| Compound | Space group | Case | expt. | Method | Remark | Result |
|---|---|---|---|---|---|---|
| CaSn₂S₃ | I4/mmm, No. 139 | +1% uniaxial strain parallel to [100] | - | GGA-PBEsol | - | lattice parameter c 17.20 Å; calculated density 4.399 g/cc; ⟨dNN⟩ 2.825 Å; shortest bond length from Ca to its first coordination sphere 2.815 Å; distance from calcium to the furthest atom in its first coordination sphere 2.863 Å; mean transverse normal strain -0.295 % |
| HfTiSi₂S₈ | I4̄m2, No. 119 | -2.25% uniaxial strain parallel to [100] | - | r2SCAN meta-GGA | - | lattice parameter c 7.372 Å; calculated density 3.756 g/cc; ⟨dNN⟩ 2.181 Å; shortest bond length from Ti to its first coordination sphere 2.510 Å; distance from titanium to the furthest atom in its first coordination sphere 2.617 Å; mean transverse normal strain 0.418 % |
| PdF₄ | Fdd2, No. 43 | - | a = 9.24, b = 9.339, c = 5.828 Å (diffraction, on the paper's own axes) | r2SCAN meta-GGA | doubtful: two programs disagree under PBEsol | lattice parameter c 5.794 Å |
| Hf₅Cd | P4/mmm, No. 123 | +2% uniaxial strain parallel to [100] | - | r2SCAN meta-GGA | - | lattice parameter c 13.01 Å; calculated density 12.54 g/cc; ⟨dNN⟩ 3.118 Å; shortest bond length from Hf to its first coordination sphere 3.108 Å; distance from hafnium to the furthest atom in its first coordination sphere 3.224 Å; mean transverse normal strain -0.624 % |
| WC-type MoC | - | biaxial ε∥ = +1%, (101̄0) plane | unstrained MoC (WC type, P-6m2): density = 8.774 g/cm³ (298 K, theoretical, from lattice constants); unstrained MoC (simple hexagonal, P-6m2): a = 2.9, c = 2.81 Å | r2SCAN meta-GGA | - | lattice parameter c 2.846 Å; calculated density 8.549 g/cc; ⟨dNN⟩ 2.199 Å; shortest bond length from Mo to its first coordination sphere 2.199 Å; distance from molybdenum to the furthest atom in its first coordination sphere 2.208 Å; strain along the (101̄0) plane normal -0.599 % |
| GeAs₂Te₄ | R3̄m, No. 166 | -3.6% uniaxial strain parallel to [11̄00] | unstrained GeAs2Te4 (trigonal, R-3m): a = 4.083, c = 40.38 Å, density = 6.26 g/cm³ (X-ray density) | r²SCAN+rVV10 | - | lattice parameter c 40.89 Å; calculated density 6.353 g/cc; ⟨dNN⟩ 2.836 Å; shortest bond length from Te to its first coordination sphere 2.785 Å; distance from tellurium to the furthest atom in its first coordination sphere 2.989 Å; mean transverse normal strain 1.200 % |
| Al₄P₃As | P4̄m2, No. 115 | -0.8% uniaxial strain parallel to [100] | - | r2SCAN meta-GGA | - | lattice parameter c 11.08 Å; calculated density 2.730 g/cc; ⟨dNN⟩ 2.379 Å; shortest bond length from Al to its first coordination sphere 2.371 Å; distance from aluminum to the furthest atom in its first coordination sphere 2.432 Å; mean transverse normal strain 0.197 % |
| In₂SeS | Cm, No. 8 | +2% uniaxial strain parallel to [010] | - | r²SCAN+D3(BJ) | doubtful: two programs disagree under rev-vdW-DF2 | lattice parameter c 4.543 Å; distance from selenium to the furthest atom in its first coordination sphere 2.691 Å |
| MgZnC4N4S4 | I-4 | - | - | r2SCAN meta-GGA | doubtful: two programs disagree under PBEsol | lattice parameter c 5.007 Å |
| N | Immm, No. 71 | at 4.5 gigapascals | - | r²SCAN+D3(BJ) | doubtful: two programs disagree under rev-vdW-DF2 | lattice parameter c 4.265 Å |
| Zr2TiCu | P4/mmm | +1% biaxial strain in the (100) plane | - | r2SCAN meta-GGA | - | lattice parameter c 7.883 Å; calculated density 6.440 g/cc; ⟨dNN⟩ 2.907 Å; shortest bond length from Cu to its first coordination sphere 2.865 Å; distance from copper to the furthest atom in its first coordination sphere 3.129 Å; strain along the (100) plane normal -0.827 % |
| Rb2O | P-3m1 | - | - | GGA-PBEsol | doubtful | lattice parameter c 6.657 Å |